When Ru2PtNi (P3m1, No. 156) is calculated with PET-OMat-S (machine-learned potential), the Voigt–Reuss–Hill shear modulus is 97.72 GPa, the Hill Young's modulus E_H is 259.2 GPa, the c11 is 413.3 GPa, the c12 is 178.1 GPa, the c13 is 159.2 GPa and the c33 is 421.8 GPa.
When beryllium telluride(110) (F-43m, No. 216) (7.9 Å thick) is calculated with HSE06, the electron affinity is 3.3 eV.
We ran PBE on ScAlPAs(100) (Pmn21, No. 31) (8.2 Å thick) (remark: doubtful: the cells may differ in a second way, such as a distortion that only some of them made, so their differences needn't come from the stated change) and found that its E_surf is 0.4 J m⁻².
We ran PET-MAD-S 1.6 (machine-learned potential) on Rb2AgInBr3Cl3 (Fmm2, No. 42) and found that its formation energy from the elements is -1.5 eV atom⁻¹.
When cubic perovskite cesium lead fluoride is calculated with r²SCAN, the cell volume per atom is 23 Å³ per atom. When it is measured, the volume is 22.12 Å³/atom (diffraction).
We ran PBE on a neutral Hf interstitial in Hf3NbO8 (Pmm2) (24-atom cell, from the pure elements) (remark: doubtful) and found that its ΔE_f is 3.2 eV.
When WNb(010) (Cmmm, No. 65) (4.6 Å thick) is calculated with r²SCAN (remark: doubtful: it includes the strain energy of another functional's geometry), the E_surf is 2.8 J m⁻².
We ran Stillinger-Weber (force field) on ordered ZnS0.5Se0.375Te0.125 (Pm, No. 6) and found that its bulk modulus B_0 is 81 GPa.
When rock-salt TlCl (Fm-3m) is calculated with HSE06, the calculated bandgap is 3.0 eV. When TlCl (cubic, Pm-3m) is measured, the band gap is 3.2 eV.
We ran mBJ on Si substituting for P (5-fold site) in γ-P3N5 (Imm2) (1 in 12) and found that its calculated energy gap between occupied and unoccupied states is 0.000 eV.
We ran PBEsol on a neutral missing Sn atom (v_Sn) (site 1 of 2) in Cu2Cd3Sn3O8 (C2, No. 5) (32 atoms per supercell, pure elements as reference) and found that its ΔE_f is 1.2 eV.
When a Zn atom occupying an Ag lattice site (Zn_Ag) (site 2 of 2) in epsilon-Ag3Sn (on 1 of 24 sublattice sites) is calculated with r²SCAN, the average DOS within approximately ±0.4 eV of the Fermi level is 0.273 states/eV per atom.
We ran HSEsol on the (11-20) surface of InAl2P3 (P3m1) (6.0 Å film) and found that its electron affinity is 4.8 eV.
We ran HSE06 on GeSnSiN4 (Cm, No. 8) and found that its calculated bandgap is 2.4 eV.
When neutral antisite Li on the Nb sublattice (Li_Nb) in 2H-LiNbS2 (32-atom supercell) is calculated with HSE06 (remark: doubtful: the moment doesn't fit the electron count, so bands are partly filled on this k-mesh), the calculated energy gap between occupied and unoccupied states is 0.000 eV, the total magnetic moment per cell is 1.009 μB and the maximum spin magnetic moment on a single atom is 0.236 μB.
We ran PBEsol on the (11-20) surface of RhCo (P-6m2) (9.3 Å film) (remark: doubtful: it includes the strain energy of another functional's geometry) and found that its E_surf is 2.7 J m⁻².
When a neutral Na vacancy in Na2ClBr (R-3m) (28-atom cell) is calculated with PBE, the total magnetic moment per cell is 0.962 μB and the maximum spin magnetic moment on a single atom is 0.142 μB.
When MgGeO3 (C2/m) is calculated with SevenNet-l3i5+D3(BJ) (machine-learned potential) (remark: without LO-TO splitting), the highest Γ-point phonon frequency is 811 cm⁻¹. Experiment gives MgGeO3 (R-3) a highest zone-centre phonon of 719 cm⁻¹ (powder, 293 K, Raman spectroscopy).
When the (110) surface of CoNi2Cu2 (I4/mmm) (7.0 Å film) is calculated with EAM (force field), the E_surf is 1.8 J m⁻².
When beta1-trinickel silicide(111) (6.1 Å thick) is calculated with PBE, the mean nearest-neighbour (NN) spacing is 2.453 angstrom, the film thickness measured between the outermost atomic centers is 4.000 angstrom and the minimum atomic pair distance r_min is 2.453 angstrom.
We ran PET-MAD-S 1.6 (machine-learned potential) on SnGe5 (P3m1, No. 156) and found that its cell volume per atom is 25 Å³ per atom.
We ran LDA on a 2D sheet of zirconium ditelluride (P-3m1, No. 164) (1L) and found that its average DOS within approximately ±0.2 eV of the Fermi level is 0.339 states/eV per atom.
When rock-salt yttrium nitride(001) (9.7 Å thick) is calculated with HSE06@PBE, the calculated bandgap is 1.4 eV. Experimentally, bulk YN (Fm-3m) has a band gap of 1.5 eV.
When hcp iron(0001) (5.8 Å thick) is calculated with PET-MAD-S 1.6 (machine-learned potential), the E_surf is 3.3 J m⁻². Experiment gives Fe (Im-3m) a mean surface energy of 1.95 J/m².